First-principles data

* TiMo2CN2 (P-6m2): r2SCAN meta-GGA N(E) within ~0.2 eV of E_F 0.340 states/eV per atom
* B3 TiC: HSEsol calculated band gap 1.06 eV
* Sr4Se3S (Pm-3m): DFT (PBEsol) B_0 47 GPa
* Zn2STe (P3m1): PBE0@PBE calculated direct band gap 1.837 eV
* K2PtC2 (P-3m1): PET-OMAD-S (machine-learned potential) average volume per atom 23.3 Å³ per atom
* rock salt CsCl: PET-OMAD-S (machine-learned potential) average volume per atom 40.9 Å³ per atom [expt.: volume = 43.24 Å³/atom (diffraction)]
* rhombohedral GaF3: DFT (PBE) electron band mass 0.50 m_e
* AlB2-type NbB2: PBE+rVV10L N(E) within ~0.2 eV of E_F 0.342 states/eV per atom, mean Fermi velocity ⟨v_F⟩ 8.151 10⁵ m/s, ħω_p (directional average) 8.441 eV, ħω_p,ab 8.335 eV, intraband plasma frequency ω_p (E ∥ c) 8.652 eV, direction-averaged resistivity scaling figure of merit (ρ_0λ) 6.034 10⁻¹⁶ Ω m²
* Li4SeS (P4/mmm): PET-OMAD-S (machine-learned potential) average volume per atom 16.3 Å³ per atom
* V3S2 (R32): DFT (PBE) (remark: doubtful: it includes the strain energy of another functional's geometry) E_form -0.47 eV/atom
* hexagonal close-packed Ti: GFN1-xTB (tight binding) softest optical mode frequency at q = 0 (negative if unstable) 152.2 1/cm
* MoZr2C2N (P3m1): DFT (PBEsol) B_0 271 GPa
* B1 AgCl, at a pressure of 4 GPa: DFT (PBEsol) average volume per atom 19.0 Å³ per atom [expt.: AgCl (Fm-3m) at ambient pressure: volume = 21.33 Å³/atom (diffraction)]
* VWC (Pmn2_1): DFT (PBEsol) (remark: without LO-TO splitting) ω_max(Γ) 740 1/cm
* B2 YZn (Pm-3m): r2SCAN meta-GGA (remark: doubtful) N(E) within ~0.4 eV of E_F 0.784 states/eV per atom
* TiOs (Pm-3m), at the lattice parameters of HfOs: PET-MAD-S 1.6 (machine-learned potential) VRH shear modulus G 74.95 GPa, E_Hill 192.8 GPa, C11 330.3 GPa, C12 60.09 GPa, C44 49.42 GPa, ν (Hill average) 0.286
* MgPt (P-6m2): DFT (PBE) average volume per atom 16.5 Å³ per atom
* Co2HfSi2 (I4/mmm): DFT (PBEsol) N(E) within ~0.2 eV of E_F 0.512 states/eV per atom, VRH shear modulus G 114.5 GPa, E_Hill 290.1 GPa, C11 327.4 GPa, C12 141.5 GPa, C13 142.4 GPa
* rock salt CaTe (Fm-3m): SevenNet-0+D3(BJ) (machine-learned potential) average volume per atom 31.3 Å³ per atom [expt.: volume = 31.93 Å³/atom (diffraction)]
* Sc2TiB6 (R-3m): PET-OMAD-S (machine-learned potential) v_t (polycrystal) 7.073 km s⁻¹, elastic Debye temperature θ_D 1097 K
* NiSb (P6_3/mmc), at the lattice parameters of NiAs: DFT (PBEsol) elastic Debye temperature θ_D 397.2 K
* ZnCd3Te4 (P-43m): DFT (PBEsol) VRH shear modulus G 15.91 GPa, E_Hill 42.61 GPa, maximum zone-centre vibrational frequency of the computational cell 168.9 1/cm, CdTe–ZnTe mixing energy (F-43m endmembers as reference) 6.781 meV atom⁻¹, ν (Hill average) 0.339, longitudinal wave speed c_L in a polycrystal 3.355 km s⁻¹
* Na2HgSe2 (I4/mmm): DFT (PBE) calculated band gap 1.00 eV
* rock salt CaS (Fm-3m): DFT-LDA hole effective mass (harmonic mean over directions) 0.451 m_e
* TiRu3Nb2 (P-3m1): DFT (PBEsol) mass per unit volume 9.877 g/cm^3, mean nearest-neighbour distance 2.666 angstrom, unit-cell parameter a 4.394 angstrom, cell length c 5.398 angstrom, average Nb-site bond length (8 nearest neighbors) 2.698 angstrom
* KNa2Sb (Fm-3m), at a pressure of 1.5 GPa: PET-MAD-S 1.6 (machine-learned potential) average volume per atom 26.7 Å³ per atom
* HfVCSi (P4/mmm), on the lattice of HfZrCSi: DFT (PBEsol) softest optical mode frequency at q = 0 (negative if unstable) -285.6 1/cm
* tetragonal PbTiO3, -2% (001) biaxial strain: DFT (PBEsol) elastic Debye temperature θ_D 324.8 K [expt.: unstrained PbTiO3 (P4mm): Debye temperature = 337 K (polycrystal, calorimetric, specific heat)]
* HgBe2S3 (P3m1): WC electron band mass 0.22 m_e
* rock salt BaSe, +2% (001) biaxial strain: GW (G0W0 from PBE) calculated band gap 3.11 eV [expt.: unstrained BaSe (Fm-3m): band gap = 3.6 eV]
* ZrTe (P-6m2): DFT (PBE) average volume per atom 24.1 Å³ per atom [expt.: volume = 23.63 Å³/atom (diffraction)]
* 3R-CaSi2 (R-3m), +2.4% uniaxial strain along [11-20]: r2SCAN meta-GGA N(E) within ~0.2 eV of E_F 0.185 states/eV per atom, mean Fermi velocity ⟨v_F⟩ 4.269 10⁵ m/s, ħω_p (directional average) 2.193 eV, direction-averaged resistivity scaling figure of merit (ρ_0λ) 52.47 10⁻¹⁶ Ω m², E_strain 4.492 meV atom⁻¹, uniaxial stress (tension positive) 2.697 GPa